SevenNet-l3i5 (machine-learned potential) predicts that SrCuTeO<sub>6</sub> (P312, No. 149) has an average volume per atom of 14 Å³ per atom.

WC predicts that WC-type NbN (P-6m2) (at 1.5 GPa) (remark: doubtful: it includes the strain energy of another functional's geometry) has an enthalpy relative to the P63/mmc phase of -185.8 meV/atom.

v2-sregTM gives PbSn<sub>4</sub>HgSe<sub>6</sub> (P2/m, No. 10) a DOS within ~0.4 eV of E<sub>F</sub> of 0.230 states/eV per atom.

DFT-r2SCAN predicts that HfZrTiRuN<sub>4</sub> (P2/m, No. 10) ((001) biaxial strain, ε = +4.5%) has a cell parameter a of 5.437 Å, a cell length b of 3.354 Å, a cell parameter along the c axis of 5.315 Å, a density ρ of 8.758 g/cm³, an average nearest-neighbour interatomic distance of 2.216 Å and a shortest Ru nearest-neighbour distance of 2.241 Å.

r2SCAN+D3(BJ) gives 3R-MoS2 (R3m) (remark: doubtful) an electron effective mass m* of 0.66 m_e. In the lab, MoS2 (P63/mmc) shows an electron mass of 0.85 m_e (approximate, electron-doped surface layer, density of order 1e13 cm-2, ARPES).

DFT-r2SCAN gives cubic lead scandium niobate (Fm-3m, No. 225) an enthalpy of formation of -2.5 eV atom⁻¹.

DFT-PBEsol predicts that MnFe<sub>4</sub>Co<sub>2</sub>Pd (I4/mmm, No. 139) has a density ρ of 8.872 g/cm³, an average nearest-neighbour interatomic distance of 2.481 Å, a cell parameter a of 5.731 Å, a cell parameter along the c axis of 5.728 Å and an average distance from the Pd site to its 8 nearest neighbors of 2.481 Å.

PET-OMat-S (machine-learned potential) predicts that Fe<sub>2</sub>Mn<sub>3</sub>Pt<sub>2</sub>Ni (Amm2, No. 38) (remark: doubtful: it relaxed to a cell whose proportions differ from the given one's by over 8%) has a bulk modulus B of 112 GPa.

DFT-HSE06 gives IrCu<sub>2</sub>Al<sub>4</sub> (Cmmm, No. 65) an enthalpy of formation of -0.6 eV atom⁻¹.

DFT (LDA) predicts that TiNbSi<sub>4</sub> (F222, No. 22) (under uniaxial strain of -1.2% in the [010] direction) has a DOS within ~0.2 eV of E<sub>F</sub> of 0.258 states/eV per atom.

DFT-HSE06 predicts that CdBr<sub>3</sub> (C2, No. 5) (remark: doubtful: it includes the strain energy of another functional's geometry) has an enthalpy of formation of -0.8 eV atom⁻¹.

DFT-r2SCAN predicts that Mn<sub>5</sub>CoZn<sub>4</sub> (P4/mmm, No. 123) has an average volume per atom of 14 Å³ per atom.

DFT-HSE06 predicts that SrVAlS<sub>4</sub> (P4/nbm, No. 125) has a total magnetic moment per atom of 0.3 μB per atom.

EV93 gives chalcopyrite zinc germanium arsenide (under 0.5 GPa) a theoretical band gap of 0.7 eV. Measurements on ZnGeAs2 (I-42d) at ambient pressure find a band gap of 1.15 eV.

DFT-HSE06 predicts that SrLi<sub>2</sub>Pt (Cmcm, No. 63) has a DOS within ~0.2 eV of E<sub>F</sub> of 0.261 states/eV per atom, an isotropic shear modulus μ (Hill approximation) of 16.36 GPa, an E<sub>VRH</sub> of 41.96 GPa, a ν<sub>VRH</sub> of 0.282, a polycrystalline longitudinal sound velocity of 3.169 km s⁻¹ and a speed of sound (shear waves, polycrystal) of 1.746 km s⁻¹.

DFT-PBEsol gives B2 CuTi (Pm-3m, No. 221) a density ρ of 6.562 g/cm³, an average nearest-neighbour interatomic distance of 2.636 Å, a cell parameter a of 3.044 Å and an average distance from the Ti site to its 8 nearest neighbors of 2.636 Å. Experiment gives CuTi (amorphous) a density of 6.25 g/cm³.

AM05 predicts that Ba3As2P (P-62m) has a theoretical band gap of 0.3 eV.

r2SCAN+D4 predicts that C<sub>20</sub>H<sub>16</sub>Br<sub>4</sub>InS<sub>8</sub>Se<sub>8</sub> (P-1, No. 2) (under 1 GPa) has an average volume per atom of 15 Å³ per atom.

PET-MAD-S 1.6 (machine-learned potential) gives Zr<sub>2</sub>Ti<sub>4</sub>GeAs<sub>2</sub> (Amm2, No. 38) ((001) biaxial strain, ε = +1%) an average volume per atom of 18 Å³ per atom.

DFT-HSE06 predicts that GaAl<sub>3</sub>SbAs<sub>3</sub> (P3m1, No. 156) (remark: doubtful: it includes the strain energy of another functional's geometry) has an enthalpy of formation of -0.5 eV atom⁻¹.

DFT-HSE06 gives MgBeZn2Se4 (I-42m) an enthalpy of formation of -1.0 eV atom⁻¹.

DFT-PBEsol gives In<sub>3</sub>GaSn<sub>4</sub> (Cmmm, No. 65) (remark: doubtful: the k-mesh, or the interpolation on it, may be too coarse) a DOS within ~0.2 eV of E<sub>F</sub> of 0.498 states/eV per atom.

MS0 gives MoPt (Pmma) (+1% uniaxial strain along [100]) an average volume per atom of 15 Å³ per atom.

PET-OMat-S (machine-learned potential) predicts that Zr<sub>6</sub>CuZn (Pm-3, No. 200) (remark: without LO-TO splitting) has a highest-frequency Γ mode without LO–TO splitting of 227 cm-1.

PET-OMat-S (machine-learned potential) gives MnFe2Ni8 (C2/m) (+3.6% uniaxial strain along [100]) an elastic strain energy of 8.037 meV/atom and a uniaxial stress (tension positive) of 6.116 GPa.

DFT-r2SCAN gives Al<sub>6</sub>BAs<sub>7</sub> (R3m, No. 160) (lattice fixed to that of Al<sub>6</sub>BP<sub>7</sub>) an electron effective mass m* of 0.17 m_e.

r2SCAN-L predicts that ZnCrF<sub>6</sub> (R-3, No. 148) has a maximum spin magnetic moment on a single atom of 1.853 μB.

PET-OMAD-S+D3(BJ) (machine-learned potential) predicts that C<sub>10</sub>H<sub>6</sub>O<sub>6</sub> (C2/c, No. 15) (under 1 GPa) has an average volume per atom of 9 Å³ per atom. As measured, C10H6O6 (C2/c) at ambient pressure has a volume of 10.47 Å³/atom (296 K, diffraction).

SCC-DFTB+LJ (tight binding) gives C4H6 (C2/m) (-1.5% biaxial strain in the (001) plane) (remark: doubtful) an electron effective mass m* of 3.67 m_e.

DFT-HSE06 predicts that Fe<sub>5</sub>Ir (Amm2, No. 38) (remark: doubtful) has a total magnetic moment per atom of 2.5 μB per atom.

DFT-HSE06 predicts that CrVO4-type PVO4 (Cmcm) (spins 90° spiral) has a maximum spin magnetic moment on a single atom of 1.875 μB. Measurements on PVO4 (Cmcm) find an ordered moment of 0.8 μB (for V, at 2 K, by neutron diffraction, on a powder).

DFT-PBEsol predicts that IrCo<sub>3</sub>Ni<sub>2</sub> (Amm2, No. 38) (remark: without LO-TO splitting) has a highest-frequency Γ mode without LO–TO splitting of 294 cm-1.